- Mg2CdZnO4 (space group Amm2, #38): r2SCAN meta-GGA average volume per atom 13 Å³/atom
- ZrGe2SiO8 (space group Cmmm, #65): rigid-ion Morse (force field) average volume per atom 10 Å³/atom
- hexagonal Y2O3 (space group P-3m1, #164): DFT-LDA average volume per atom 13 Å³/atom [expt.: Y2O3 (Ia-3): volume = 14.91 Å³/atom (diffraction)]
- LaYO3 (space group P3m1): MACE-MPA-0+D3(BJ) (machine-learned potential) average volume per atom 15 Å³/atom
- VSnO4 (space group I4_1md, #109): CHGNet 0.3.0 (machine-learned potential) average volume per atom 12 Å³/atom
- ordered AgCl0.6I0.4 (space group Immm, #71): GFN1-xTB (tight binding) average volume per atom 25 Å³/atom
- KRb3F2Cl2 (space group Pm): PET-MAD-S 1.6 (machine-learned potential) average volume per atom 31 Å³/atom
- ordered CoAl0.25Ga0.75 (space group Im-3m, #229): DFT-LDA average volume per atom 11 Å³/atom
- Ca2Au2Pb (space group P4/mbm, #127): DFT-LDA average volume per atom 23 Å³/atom [expt.: volume = 24.72 Å³/atom (293 K, diffraction)]
- zinc-blende AlP (space group F-43m): DFT (PBEsol) average volume per atom 21 Å³/atom
- NaLiTa2O6 (space group R3, #146): DFT-LDA average volume per atom 11 Å³/atom
- Mo6C5 (space group C2/m, #12): DFT (PBEsol) average volume per atom 11 Å³/atom
- BiRuO3 (space group R3c): DFT (PBE) average volume per atom 12 Å³/atom
- In2Ga4PSbAs4 (space group Pm): DFT-LDA average volume per atom 24 Å³/atom
- Zr (space group Cmcm, #63): DFT (PBE) average volume per atom 23 Å³/atom [expt.: Zr (Im-3m): volume = 23.72 Å³/atom (diffraction)]
- SnGe2Se2Te (space group P3m1, #156): DFT (PBE) average volume per atom 27 Å³/atom